DFT results

When NiGe (P6₃/mmc) is calculated with BEEF-vdW, the density of states within about 0.2 eV of the Fermi level is 0.531 states/eV per atom and the mean Fermi velocity is 6.390 10⁵ m/s.
We ran DFT (r2SCAN) on VRhSb (F-43m) (at 5 GPa) and found that its density of states within about 0.2 eV of the Fermi level is 0.681 states/eV per atom, its mean Fermi velocity is 2.003 10⁵ m/s, its spin polarisation near the Fermi level is 99.91 % and its largest spin moment on one atom is 1.232 μB.
We ran DFT (PBEsol) on VCu (Cmmm) and found that its density of states within about 0.2 eV of the Fermi level is 1.096 states/eV per atom, its mean Fermi velocity is 2.723 10⁵ m/s, its Drude plasma energy (mean over directions) is 4.952 eV and its resistivity times mean free path, ρλ (mean over directions) is 6.868 10⁻¹⁶ Ω m².
When InZnY₂ (P4/mmm) (uniaxial [001] strain of -2.4%) is calculated with hybrid DFT (HSE06), the density of states within about 0.2 eV of the Fermi level is 0.504 states/eV per atom, the mean Fermi velocity is 4.690 10⁵ m/s, the energy relative to the unstrained cell is 3.605 meV/atom and the uniaxial stress, positive in tension is -1.872 GPa.
When Y₃N₂ (P-3m1) is calculated with DFT (PBEsol), the density of states within about 0.2 eV of the Fermi level is 0.378 states/eV per atom, the Drude plasma energy (mean over directions) is 3.297 eV, the Drude plasma energy (in the basal plane) is 3.907 eV, the Drude plasma energy (along c) is 1.447 eV, the resistivity times mean free path, ρλ (mean over directions) is 23.05 10⁻¹⁶ Ω m² and the resistivity times mean free path, ρλ (in the basal plane) is 16.40 10⁻¹⁶ Ω m².
When RuMnTi₂ (Fm-3m) is calculated with revTPSS, the density of states within about 0.2 eV of the Fermi level is 0.659 states/eV per atom, the mean Fermi velocity is 4.358 10⁵ m/s, the spin polarisation near the Fermi level is -39.85 % and the largest spin moment on one atom is 0.604 μB.
We ran DFT (r2SCAN) on AlNiGe (F-43m) and found that its density of states within about 0.2 eV of the Fermi level is 0.330 states/eV per atom and its mean Fermi velocity is 9.203 10⁵ m/s.
When SnAu₃ (Pmmn) is calculated with DFT (r2SCAN), the density of states within about 0.2 eV of the Fermi level is 0.234 states/eV per atom.
We ran DFT (PBEsol) on In₃Rh₂ (P-3m1) (under uniaxial strain of -2.4% in the [0001] direction, other dimensions fixed) and found that its density of states within about 0.2 eV of the Fermi level is 0.643 states/eV per atom, its energy relative to the unstrained cell is 9.155 meV/atom and its uniaxial stress, positive in tension is -6.846 GPa.
When InCu₂Ag₃ (P-6m2) is calculated with DFT (LDA), the density of states within about 0.2 eV of the Fermi level is 0.231 states/eV per atom.
We ran hybrid DFT (HSE06) on ordered Mg₀.₅Hg₁.₅La (P4/mmm) (remark: doubtful: it relaxed to a cell whose proportions differ from the given one's by over 8%) and found that its density of states within about 0.2 eV of the Fermi level is 0.690 states/eV per atom.
When orthorhombic OsB2 (Pmmn) is calculated with AM05, the density of states within about 0.2 eV of the Fermi level is 0.204 states/eV per atom.
We ran DFT (PBEsol) on MnGe (P6/mmm) and found that its density of states within about 0.2 eV of the Fermi level is 0.685 states/eV per atom, its spin polarisation near the Fermi level is 25.72 % and its largest spin moment on one atom is 1.894 μB. Experimentally, MnGe (B20 cubic, P213) has an ordered moment of 1.83 μB (for Mn, 10 K, neutron powder diffraction).
When AlCu₂La (R-3m) is calculated with hybrid DFT (HSE06), the density of states within about 0.2 eV of the Fermi level is 0.504 states/eV per atom, the mean Fermi velocity is 5.067 10⁵ m/s, the shear modulus (Hill average) is 29.85 GPa, the Young's modulus (Hill average) is 78.40 GPa, the elastic constant C11 is 140.1 GPa and the elastic constant C12 is 48.32 GPa.
We ran r2SCAN+D3(BJ)+SOC on NbTaGe (Fmmm) (uniaxial [001] strain of +1%) and found that its density of states within about 0.2 eV of the Fermi level is 0.573 states/eV per atom, its energy relative to the unstrained cell is 1.468 meV/atom and its uniaxial stress, positive in tension is 2.717 GPa.
We ran DFT (LDA) on ZrAl2Mn3 (P4/mmm) (remark: doubtful: it relaxed to a cell whose proportions differ from the given one's by over 8%) and found that its density of states within about 0.2 eV of the Fermi level is 1.021 states/eV per atom, its spin polarisation near the Fermi level is -64.40 % and its largest spin moment on one atom is 1.658 μB.